compound & symmetry & system & method & calculated lowest direct bandgap [eV] & experiment \\
\hline
cubic Ba$_{2}$LaNbO$_{6}$ & #225 & - & LDA & 3.118 & - \\
rhombohedral Cs$_{2}$Al$_{2}$Br$_{3}$F$_{3}$ & #160 & - & LDA & 2.661 & - \\
Sb$_{2}$Te$_{3}$ & - & isolated sheet & HSE06@PBE & 1.237 & - \\
orthorhombic Sn$_{6}$O$_{5}$Se & #38 & - & HSE06@PBE & 1.389 & - \\
tetragonal Hf$_{2}$SeSCl$_{4}$ & #123 & - & GLLB-SC & 2.337 & - \\
portlandite (CaH$_{2}$O$_{2}$) & - & - & PBE+D3(BJ) & 4.312 & - \\
cubic Si$_{3}$N$_{4}$ & #227 & on the lattice of Ge3N4 & PBE & 2.714 & unstrained Si3N4 (cubic spinel, Fd-3m): band gap 4.8 eV (powder, soft X-ray absorption and emission spectroscopy) \\
MgScS2I & I-4m2 & - & HSE06 & 3.296 & - \\
berlinite (AlPO4) & P3121 & -2.4% biaxial strain in the (11-20) plane, other dimensions held & PBE0@PBE & 8.756 & - \\
monoclinic GaAl$_{5}$N$_{3}$P$_{3}$ & #8 & -1% biaxial strain in the (001) plane & PBE0@PBE & 1.685 & - \\
tetragonal Sr$_{2}$TiN$_{2}$Br$_{2}$ & #139 & at 20 GPa & PBE+rVV10L & 0.325 & - \\
2H-PbI2 & P-3m1 & -1.5% biaxial strain in the (0001) plane & PBE0 & 3.520 & unstrained PbI2 (P-3m1): band gap 2.32 eV (298 K, direct) \\
rhombohedral PbGeTe$_{2}$ & #160 & - & LDA & 0.492 & - \\
trigonal CaMg$_{2}$As$_{2}$ & #164 & - & PBEsol & 1.584 & - \\
berlinite-type GaPO$_{4}$ & - & - & HSE06@PBE & 6.415 & band gap 7.1 eV \\
Ta3N5 & Imm2 & -3% biaxial strain in the (001) plane & HSE06@PBE & 2.594 & - \\
trigonal In$_{3}$Ga$_{2}$AlN$_{6}$ & #156 & +3% shear strain between [11-20] and [1-100] & PBE0@PBE & 2.057 & - \\
KAgGeF6 & F-43m & on the lattice of KAgSiF6 & PBE0@PBE & 4.921 & - \\
hexagonal KSrCO$_{3}$F & #187 & +1.5% uniaxial strain along [0001], other dimensions held & r2SCAN & 4.668 & unstrained KSrCO3F (P-6m2): optical gap 6.36 eV (single crystal, UV transmission cut-off wavelength) \\
monoclinic Ag$_{2}$In$_{2}$SeTe$_{3}$ & #5 & -2.4% biaxial strain in the (001) plane & B3LYP & 1.271 & - \\
LiAlS2 & P3m1 & -3% biaxial strain in the (0001) plane & HSE06 & 2.863 & - \\
monoclinic ordered Ga$_{0.75}$Al$_{0.25}$As & #8 & -4.5% biaxial strain in the (010) plane & r2SCAN & 0.716 & Ga0.75Al0.25As (alloy, F-43m): band gap 1.81 eV (film, 300 K, direct, reflectivity) \\
cubic K$_{2}$GaBO$_{4}$ & #216 & at 2.5 GPa & HSE06@PBE & 5.379 & - \\
tetragonal Cs$_{2}$RbF$_{3}$ & #139 & +2.4% biaxial strain in the (110) plane & rSCAN & 5.706 & - \\
orthorhombic AgSe & #62 & - & PBE & 0.459 & - \\
GeSe & - & sheet, +3.2% biaxial strain in its plane & HSE06@PBE & 1.564 & - \\
tetragonal SrLaGaO$_{4}$ & #107 & +1.5% biaxial strain in the (110) plane, other dimensions held & vdW-DF-cx & 3.525 & - \\
orthorhombic BaTiO$_{3}$ & - & -1.2% biaxial strain in the (100) plane & GW (G₀W₀@PBEsol) & 4.340 & unstrained BaTiO3 (tetragonal, P4mm): smallest direct gap 3.13 eV (single crystal, 298 K, from k^2 extrapolation, optical absorption edge) \\
rhombohedral GeZnSn$_{2}$O$_{6}$ & #146 & - & vdW-DF-C09 & 2.196 & - \\
SnHf3O4H6 & Fm-3m & at 12 GPa & PBEsol & 0.900 & - \\
3C-SiC & - & - & PW91 & 4.554 & smallest direct gap 6.0 eV (cubic, 300 K) \\
AlBSb2 & - & sheet & PW91 & 0.992 & - \\